Computed values

According to MS1, intermetallic MgNbCo2 (Fm-3m) has a ΔEf of -0.2 eV atom⁻¹.
According to r²SCAN+D3(BJ), the vanadium sulfide VS2 (Fmm2) has a N(E) within ~0.2 eV of EF of 0.206 states/eV per atom, a mean carrier speed at the Fermi energy of 1.478 10⁵ m/s, a spin polarization around the Fermi energy of -70.41 % and a maximum spin magnetic moment on a single atom of 1.012 μ_B.
According to evGW0@r²SCAN, MgCN2 (R-3m) (-2% [0001] uniaxial strain) has a theoretical Eg (direct) of 6.854 eV.
At the EAM (force field) level, intermetallic Co3Ni (P4/mmm) (remark: without LO-TO splitting) shows an ω_max(Γ) of 316 cm-1.
According to PBEsol+SOC, Ta2Cd (I4/mmm) has a N(E) within ~0.2 eV of EF of 1.184 states/eV per atom and a mean carrier speed at the Fermi energy of 2.942 10⁵ m/s.
According to HSE06, ZrMo3Se2Te6 (P3m1) (fixed TiMo3Se2Te6 cell) has a N(E) within ~0.4 eV of EF of 0.178 states/eV per atom.
At the r2SCAN level, YIn2Ga2P5 (Immm) shows an atomic volume of 20 Å3/atom.
According to PBEsol, CsMnOSe (P4/nmm) (remark: not the ground state) has an atomic volume of 24 Å3/atom.
According to MACE-MPA-0 (machine-learned potential), Ta4RhSi (I422) has a min. optical phonon freq. at Γ (imag. as negative) of 84.62 cm-1.
According to r²SCAN-L, the niobium titanium tin sulfide NbTi2SnS8 (P3m1) (remark: doubtful: it includes the strain energy of another functional's geometry) has a ΔEf of -1.1 eV atom⁻¹.
At the SCAN level, GaAl2B2As5 (R3m) (remark: doubtful: it includes the strain energy of another functional's geometry) shows a ΔEf of -0.1 eV atom⁻¹.
At the SevenNet-0 (machine-learned potential) level, the thallium indium fluoride TlInF6 (R-3) shows a Voigt–Reuss–Hill shear modulus of 15.49 GPa, a VRH-averaged elastic modulus E of 36.54 GPa, a stiffness matrix element C11 of 33.57 GPa, a stiffness matrix element C12 of 0.20 GPa, a stiffness matrix element C13 of 18.83 GPa and a stiffness matrix element C33 of 48.39 GPa.
At the mBEEF level, C10H8ClNO2S (P-1) shows a theoretical energy gap of 4.2 eV.
According to PET-OMat-S (machine-learned potential), Mg8SSe7 (P3m1) (-4.5% biaxial strain in the (0001) plane) has an atomic volume of 25 Å3/atom.
According to optB86b-vdW, the hafnium zirconium titanium germanide HfZrTi6Ge4 (Amm2) (remark: doubtful: it includes the strain energy of another functional's geometry) has a ΔEf of -0.7 eV atom⁻¹.
According to HSE06, intermetallic WNb2Pt (Amm2) (fixed WMo2Pt cell) (remark: doubtful: a control may not isolate what it is meant to, or may not be quite as described) has a N(E) within ~0.2 eV of EF of 0.609 states/eV per atom.
At the rev-vdW-DF2 level, HfZr3S3Se5 (Cm) (8 GPa) shows an atomic volume of 21 Å3/atom.
According to MACE-MPA-0+D3(BJ) (machine-learned potential), C2F3N (Cmc21) (3 GPa) has an atomic volume of 12 Å3/atom.
According to r2SCAN, L12 TiAl3 (Pm-3m) has a stiffness matrix element C44 of 87.62 GPa, a polycrystalline Poisson's ratio ν (Hill average) of 0.223, a polycrystalline longitudinal sound velocity of 7.999 km/s, a transverse wave speed cT in a polycrystalline solid of 4.775 km/s and a Debye temperature from elastic constants of 631.4 K. When TiAl3 (I4/mmm) is measured, the Poisson's ratio is 0.196 (ultrasonic pulse echo) and the Debye temperature is 681 K (single crystal, 295 K, from elastic constants, ultrasonic velocities).
At the r2SCAN level, In3P2As (Immm) shows a N(E) within ~0.2 eV of EF of 0.510 states/eV per atom.
At the PBEsol level, CoGa2SSe3 (P1) (remark: not the ground state; doubtful: the gap is so narrow that the bands may be inverted) shows a direction-averaged hole mass mh (harmonic mean) of 1.486 mₑ.
At the PBEsol level, MgNi5Sn (P4/mmm) (on the lattice of MgPd5Sn) shows a bulk modulus B0 of 38 GPa.
According to PBEsol, La4AsS3 (R-3m) (remark: doubtful: differences from other cells or methods may come from unequal k-meshes, smearings or other settings) has a N(E) within ~0.2 eV of EF of 0.451 states/eV per atom.
At the r2SCAN level, beta1-Cu3Al (Fm-3m) (+1% uniaxial strain along [111], other dimensions held) shows a mean nearest-neighbor separation of 2.507 Å, a smallest first-neighbour distance of copper of 2.507 Å and a largest Cu–ligand distance in the first coordination shell of 2.530 Å.
According to HSEsol, the titanium oxide TiO2 (P42/mnm) (fixed SnO2 cell) has a theoretical energy gap of 2.8 eV. When unstrained TiO2 (rutile, P42/mnm) is measured, the band gap is 3.03 eV.
At the rev-vdW-DF2 level, HfMo2S8 (C2/m) shows an atomic volume of 22 Å3/atom.
According to PET-OMAD-S (machine-learned potential), the zirconium titanium tin sulfide ZrTiSn2S8 (C2/m) (remark: without LO-TO splitting) has an ω_max(Γ) of 336 cm-1.
At the MACE-MPA-0 (machine-learned potential) level, the barium zinc sulfide Ba3ZnS4 (R-3c) (remark: without LO-TO splitting) shows an ω_max(Γ) of 300 cm-1.
At the EV93 level, RbCdCl2Br (P4/mmm) (+1% [001] uniaxial strain) (remark: doubtful) shows a direction-averaged hole mass mh (harmonic mean) of 0.645 mₑ.
According to HSE12s, the hafnium tantalum germanide HfTaGe (I4/mmm) has a stiffness matrix element C33 of 334.8 GPa, a stiffness matrix element C44 of 92.70 GPa and a polycrystalline Poisson's ratio ν (Hill average) of 0.291.
At the HSE06 level, GeSe2 (I-42d) (+2.4% biaxial strain in the (001) plane) shows a theoretical energy gap of 2.7 eV. In the lab, unstrained GeSe2 (amorphous, glass) shows an optical gap of 2.24 eV (approximate).
At the r2SCAN level, 1T-PdTe2 (ε_biax = -3% in the (10-10) plane) shows a c of 5.101 Å, a density ρ of 8.257 g/cm3, a mean nearest-neighbor separation of 2.697 Å, a smallest first-neighbour distance of palladium of 2.697 Å, a largest Pd–ligand distance in the first coordination shell of 2.725 Å and a relative change in the (10-10) interplanar spacing of 2.672 %. In experiments on unstrained PdTe2 (CdI2 type, P-3m1), the density is 8.29 g/cm³ (polycrystal). In experiments on unstrained PdTe2 (hexagonal, P-3m1), a = 4.04, c = 5.11 Å.